DFT results

Task: estimate the rMS-RPBEl result for C<sub>2</sub>H<sub>12</sub>Ga<sub>2</sub>N<sub>2</sub> in No. 14 (shear strain of +1.5% between the [001] and [010] directions).
Answer: theoretical electronic band gap 5.39 eV

Task: estimate the PET-OMat-S (machine-learned potential) result for Ag<sub>3</sub>Pt<sub>3</sub>La<sub>2</sub> in No. 38 (under biaxial strain of +1.2% in the (001) plane).
Answer: E<sub>strained</sub> − E<sub>unstrained</sub> 2.566 meV per atom and average of the two in-plane principal stresses (tension taken as positive) 1.500 GPa

Task: estimate the DD-RSH-CAM result for C20H8N2S4 in P21/c (at 0.5 GPa).
Answer: theoretical lowest direct band-gap energy E<sub>dir</sub> 3.529 eV

Task: estimate the DFT-HSE06 result for Ni<sub>7</sub>Ge in No. 187 (under biaxial strain of +1.2% in the (0001) plane).
Answer: magnetization M 0.65 Bohr magnetons per atom

Q: What does DFT-r2SCAN give for Ag<sub>3</sub>Ti<sub>3</sub>Hf<sub>3</sub>Hg<sub>2</sub>Mg in No. 35?
A: The average DOS within approximately ±0.4 eV of the Fermi level is 0.566 states/eV per atom.

Q: What does DFT-PBEsol give for Bi<sub>2</sub>Cu<sub>4</sub>InNi<sub>5</sub> in No. 8?
A: The average DOS within approximately ±0.4 eV of the Fermi level is 0.580 states/eV per atom.

Q: What does MS2 give for rock-salt molybdenum monocarbide?
A: The atomic volume is 10.3 Å^3/atom.

Task: estimate the HSE06+D3 result for carbon dioxide in No. 60 (under 6 GPa).
Answer: lattice parameter a 4.390 angstrom, length of lattice vector b 5.753 angstrom, c-axis lattice parameter 5.345 angstrom, volumetric mass density 2.165 g/cm3, mean distance to the closest neighbouring atom 1.159 angstrom and min. O–1NN distance 1.159 angstrom
When CO2 (solid, Pa-3) at ambient pressure is measured, the density is 1.568 g/cm³ (solid).

Q: What does DFT-r2SCAN give for Cd<sub>2</sub>LuYP<sub>2</sub>O<sub>2</sub> in No. 10?
A: The optical absorption threshold at 10 per micron is 2.882 eV, the R at 589 nm is 28.16 %, the real part of the complex refractive index at 589 nm is 3.261, the k at 589 nm is 0.034, the real part of the complex refractive index at 193 nm is 1.367 and the k at 193 nm is 2.007.

Q: What does SCAN+rVV10 give for SnSTe in No. 11?
A: The average DOS within approximately ±0.2 eV of the Fermi level is 0.108 states/eV per atom and the ΔE relative to P2/m is -34.35 meV per atom.

Task: estimate the DFT-r2SCAN result for Co<sub>3</sub>AgNb<sub>2</sub> in No. 166.
Answer: formation energy 0.33 eV atom⁻¹

Task: estimate the PET-OMAD-S (machine-learned potential) result for Al<sub>2</sub>B<sub>5</sub>N<sub>4</sub>P<sub>3</sub> in No. 44.
Answer: atomic volume 9.6 Å^3/atom

Task: estimate the DFT-r2SCAN result for CoV<sub>5</sub> in No. 65 ((001)-plane biaxial strain: +1.5%, cell clamped out of plane).
Answer: mean distance to the closest neighbouring atom 2.546 angstrom, min. Co–1NN distance 2.533 angstrom and longest Co bond length in the first coordination shell 2.560 angstrom

Task: estimate the DFT-PBEsol result for CsIF<sub>2</sub> in No. 194.
Answer: formation energy -1.99 eV atom⁻¹

Q: What does DFT-r2SCAN give for Ni<sub>2</sub>Fe<sub>5</sub>Mn in No. 123?
A: The average DOS within approximately ±0.4 eV of the Fermi level is 0.853 states/eV per atom, the spin polarisation in the vicinity of the Fermi level is -65.90 %, the maximum local spin moment is 3.219 μ_B and the relative energy vs. I4/mmm ordering is -1.979 meV per atom.

Q: What does r2SCAN+D3(BJ) give for C<sub>4</sub>H<sub>4</sub>N<sub>8</sub>O<sub>2</sub> in No. 14 (under 4.5 GPa)?
A: The lattice parameter a is 7.361 angstrom, the length of lattice vector b is 6.114 angstrom, the c-axis lattice parameter is 7.277 angstrom, the volumetric mass density is 2.145 g/cm3, the mean distance to the closest neighbouring atom is 1.168 angstrom and the min. C–1NN distance is 1.071 angstrom.
As measured, C4H4N8O2 (P21/c) has a = 7.581, b = 6.325, c = 7.891 Å (single crystal, 153 K, single-crystal X-ray diffraction, on the paper's own axes).